Computed values

| compound | space group | system | functional | remark | calculated direct gap Eg,dir [eV] | measured |
|---|---|---|---|---|---|---|
| ordered Cd0.4Zn0.6O | Imm2 | - | DFT-PBE | doubtful: the gap is so narrow that the bands may be crossed or inverted | 0.104 | Cd0.4Zn0.6O (alloy, wurtzite, P63mc): optical gap 2.95 eV (direct, electrodeposited polycrystalline film, optical transmission) |
| ZnCa2F6 | Immm | - | PBE0@PBE | - | 8.576 | - |
| trigonal Se | P3121 | - | DFT-PBE | - | 1.121 | smallest direct gap 1.95 eV (at an unstated temperature) |
| LiCl | I4/mmm | - | DFT (LDA) | - | 5.761 | LiCl (rock salt, Fm-3m): band gap 9.4 eV (mostly low-temperature values) |
| SnSi3C4 | P3m1 | -1.5% biaxial strain in the (0001) plane | PBE+D3(BJ) | - | 2.463 | - |
| Sb2O2ClBr | - | ultrathin sheet, uniaxial strain εyy = +4.8%, y in-plane and ⊥ shortest lattice vector | HSE06@PBE | - | 2.753 | - |
| rutile TiO2 | - | - | DFT-HSE06 | - | 3.258 | smallest direct gap 3.2 eV (rutile) |
| Rb3CsCl3I | Pm-3m | +2% uniaxial strain along [110] | DFT-r2SCAN | - | 4.908 | - |
| AlIn2P3 | I-4m2 | - | DFT-HSE06 | - | 2.003 | - |
| HfSi3O8 | C2/m | with the lattice vectors of GeSi3O8 | DFT-PBE | - | 3.653 | - |
| ordered Ga0.75Al0.25P | R3m | sheared by +6.75% between the [1-100] and [11-20] axes | DFT-PBE | - | 1.457 | - |
| MoSeTe | P-3m1 | +3% biaxial strain in the (0001) plane, other dimensions held | GW (G₀W₀@PBE) | doubtful | 1.377 | - |
| diamond-cubic Ge | - | - | SCAN | - | 0.146 | - |
| KSb2NbO6 | P4mm | - | DFT (LDA) | - | 1.139 | - |
| ordered Sn0.5Si0.5Se2 | C2 | (001) in-plane biaxial strain of +0.5% | HSE06@PBE | - | 1.780 | - |
| NbNaO3 | R3m | (11-20) in-plane biaxial strain of +3.6% | HSE06@PBE | - | 5.132 | unstrained NbNaO3 (Pbcm): smallest direct gap 4.45 eV (295 K, spectroscopic ellipsometry) |
| SrHfO3 | Cmcm | -0.5% uniaxial strain along [100] | DFT-PBEsol | - | 3.841 | SrHfO3 (Pnma): band gap 6.1 eV (film, spectroscopic ellipsometry) |
| Hf3S5Te | - | ultrathin sheet | HSE06@PBE | - | 0.956 | - |
| ordered AlSe0.5S0.5 | P-6m2 | - | GW (G₀W₀@PBE) | - | 3.440 | - |
| HfO2 | P42/mnm | on the lattice of TiO2 | DFT-HSE06 | - | 5.779 | unstrained HfO2 (monoclinic, P21/c): smallest direct gap 5.61 eV (powder, 300 K, diffuse reflectance) |
| ReVS3Te | Pmn21 | - | PBE+D3(BJ) | - | 0.743 | - |
| Cs2NaInCl6 | Fm-3m | -0.8% biaxial strain in the (001) plane | DFT-PBEsol | - | 3.098 | unstrained Cs2NaInCl6 (Fm-3m): optical gap 4.9 eV (powder, UV-vis absorption) |
| WMoTe4 | P-6m2 | at 1.5 GPa | GW (G₀W₀@PBE) | - | 1.274 | - |
| ordered In0.75Al0.25P | R3m | - | r2SCAN+D3(BJ) | - | 1.576 | In0.75Al0.25P (alloy, P63mc): band gap 2.05 eV (nanostructure, 300 K, cathodoluminescence) |
| Al2GaBN4 | P3m1 | external pressure of 6 GPa | HSE06@PBE | - | 5.052 | - |
| ZnPbS2 | P3m1 | - | HSE06@PBE | - | 2.215 | - |
| rock-salt ScN | Fm-3m | - | SCAN | - | 1.280 | smallest direct gap 2.1 eV (rock-salt) |
| WLaSrKO6 | F-43m | - | GW (G₀W₀@PBE) | - | 3.800 | - |
| Al3Ga2BN6 | P3m1 | - | DFT-r2SCAN | - | 3.252 | - |
| TaPb2ScO6 | Pmm2 | (001) in-plane biaxial strain of -1% | DFT-PBEsol | - | 2.563 | - |
| SrTiO3 | P4mm | - | DFT-HSE06 | - | 3.788 | SrTiO3 (cubic perovskite, Pm-3m): smallest direct gap 3.77 eV (single crystal, 300 K, spectroscopic ellipsometry) |
| AlBNSb | P-6m2 | - | r2SCAN+D3(BJ) | - | 0.153 | - |